Simulation summary

| Crystal | Symmetry | Case | Theory | Result | measured |
|---|---|---|---|---|---|
| MgCdO2 | R3m | - | PBEsol+D3(BJ) | enthalpy of formation -1.8 eV per atom | - |
| YLuRu4Ge2Si2 | No. 38 | - | AM05 | enthalpy of formation -0.7 eV per atom | - |
| RbCrF6 | R-3 | - | r2SCAN+SOC | maximum site-projected spin moment 1.017 μB; maximum absolute site-resolved orbital moment m_orb 0.004 μB | - |
| chalcopyrite CdGeAs2 | I-42d | - | PBEsol | frequency of the lowest Γ-point optical mode (negative values denote imaginary frequencies) 41.35 1/cm; lattice thermal conductivity (κxx + κyy + κzz)/3 at room temperature 6.473 W/mK; phonon thermal conductivity perpendicular to the c-axis at room temperature 6.556 W/mK; phonon thermal conductivity along the c-axis at room temperature 6.307 W/mK; average κL at room temperature (isotopically pure) 6.540 W/mK | thermal conductivity = 8.32 W/(m K) (300 K), thermal conductivity = 4.18 W/(m K) (single crystal, in the basal plane), thermal conductivity = 0.042 W/(cm K) (chalcopyrite, single crystal) |
| Mg3ZnO4 | No. 65 | (001) plane strained biaxially by +3.6%, remaining dimensions unchanged | SCAN0 | theoretical smallest direct gap 5.916 eV | - |
| Cd3Sn3BiAs2Sb3 | No. 8 | - | HISS | volume 33 Å3/atom | - |
| Cd3Mg3S5Te | No. 156 | - | SevenNet-0 (machine-learned potential) | volume 26 Å3/atom | - |
| Hf2NbVN2 | No. 6 | - | SevenNet-l3i5 (machine-learned potential) | K0 224 GPa | - |
| Al4NP2Sb | P3m1 | on the lattice of Ga4NP2Sb | HSE06 | theoretical band gap Eg 0.0 eV | - |
| Sn4SiGe3 | No. 25 | under +4.5% shear between [001] and [100] | r2SCAN | avg. NN distance rNN 2.597 Å; shortest Sn–neighbor distance in the first coordination shell 2.645 Å; longest Sn bond length in the first coordination shell 2.802 Å | - |
| CaTiGa | No. 129 | cell parameters taken from CaScGa | WC | theoretical band gap Eg 0.0 eV | - |
| Sr2MgAg | No. 99 | - | HSE06 | theoretical band gap Eg 0.0 eV | - |